First-principles data

| Crystal | Symmetry | Case | Functional | Result | expt. |
|---|---|---|---|---|---|
| K₃TeF | Pm3̄m, #221 | under biaxial strain of +2.4% in the (001) plane, other dimensions fixed | DFT (PBE) | direction-averaged hole mass mh (harmonic mean) 0.693 mₑ | - |
| KBiHf₂O₆ | Amm2, #38 | +0.75% (100) biaxial strain | PET-OMat-S (machine-learned potential) | total energy per atom referenced to zero strain 1.283 meV per atom; average in-plane normal stress (+ tensile, − compressive) 1.842 GPa | - |
| RuNi₂Ga | Fm3̄m, #225 | external pressure of 12 GPa | LAK | density of states N(E) averaged over approximately EF ± 0.2 eV 0.652 states/eV per atom; mean magnitude of the group velocity on the Fermi surface 4.311 10⁵ m/s; spin polarization near the Fermi level -41.66 %; maximum local spin moment 1.649 μB | - |
| tetragonal BaTiO3 | P4mm | +2.4% uniaxial strain along [110] | DFT (PBEsol) | lowest Γ-point phonon frequency excluding acoustic modes (imaginary reported as negative) -203.3 cm⁻¹; ⟨ε∞⟩ 6.350; isotropically averaged refractive index n(λ → ∞) 2.520 | unstrained BaTiO3 (P4mm): refractive index 2.365 (at 546 nm); unstrained BaTiO3 (tetragonal perovskite, P4mm): electronic permittivity 5.3 (single crystal, ellipsometry) |
| Sc6MgCdC2 | Fm-3m | - | DFT (PBEsol) | density of states N(E) averaged over approximately EF ± 0.2 eV 1.360 states/eV per atom | - |
| LaNiGa₂ | Cmmm, #65 | external pressure of 12 GPa | DFT (PBEsol) | average volume per atom 17.3 Å3/atom | - |
| Zr₅CN₄ | C2/m, #12 | - | PET-OMat-S (machine-learned potential) | average volume per atom 12.3 Å3/atom | - |
| Cs₂Sn₂Br₃I₃ | Pmmm, #47 | -0.75% (001) biaxial strain | DFT (PBE) | largest Cs–ligand distance in the first coordination shell 4.498 angstrom; ε⊥ (normal to the (001) plane) 0.226 % | - |